Simulation summary

Hg2S2O7 in C2 / r2SCAN+D4 / calculated bandgap energy: 2.96 eV
GeP2Se2Zn3 in I-42d / hybrid DFT (HSE06) / calculated bandgap energy: 1.57 eV
HgS4Se4Zn7 in P-42m / DFT (r2SCAN) / calculated bandgap energy: 1.65 eV
As8HgMg in C2221 / hybrid DFT (HSE06) / calculated bandgap energy: 0.32 eV
BBrC20F14 in P-1 / r2SCAN+D4 / calculated bandgap energy: 2.00 eV
S2TeTm2 in Immm / hybrid DFT (HSE06) (remark: 4f levels left out) / calculated bandgap energy: 2.46 eV
Bi4Cu2Te in R-3m / r2SCAN+rVV10 / calculated bandgap energy: 0.00 eV
As2Cu4Mg in P42/mnm / DFT (r2SCAN) / calculated bandgap energy: 0.00 eV
SeSi2Zn in R3m / DD-r2SCANH with spin-orbit coupling / calculated bandgap energy: 1.65 eV
Ba3N9ScTi3Y2 in C2/c / HSEsol / calculated bandgap energy: 2.34 eV
AlB2GaO6 in P2/c / hybrid DFT (HSE06) / calculated bandgap energy: 5.82 eV
InK2NaP2 in Ibam / hybrid DFT (HSE06) / calculated bandgap energy: 1.91 eV
Ga2Te5 in C2/m / r2SCAN+rVV10 / calculated bandgap energy: 0.53 eV; vs lab value: Ga2Te5 (I4/m): smallest direct gap 1.36 eV (film, optical absorption corrected for scattering)
YCdZn2P3 in Cmc21 / r2SCAN+rVV10 / calculated bandgap energy: 0.69 eV
BaLaAlSiO6 in F-43m / hybrid DFT (HSE06) / calculated bandgap energy: 5.72 eV
Tl2GeTe3 in P21/c / hybrid DFT (HSE06) / calculated bandgap energy: 0.64 eV
CaKNaS4Si in P21 / hybrid DFT (HSE06) / calculated bandgap energy: 4.17 eV
NF3 in R3m / hybrid DFT (HSE06) / calculated bandgap energy: 8.79 eV
CaCl5NaSn in Cm / r2SCAN+rVV10 / calculated bandgap energy: 2.67 eV
BBeGa in F-43m / DFT (r2SCAN) / calculated bandgap energy: 0.00 eV
Ca2PbS3 in Cmcm / DD-RSH-CAM with spin-orbit coupling / calculated bandgap energy: 1.55 eV
Ca5RhSm2 in C2/m / DFT (PBEsol) (remark: 4f levels left out) / calculated bandgap energy: 0.00 eV
LiCuIn2Te4 in I-4 / HSE06 with spin-orbit coupling / calculated bandgap energy: 1.31 eV
Cu3Li3S2Se in Cmcm / hybrid DFT (HSE06) / calculated bandgap energy: 1.98 eV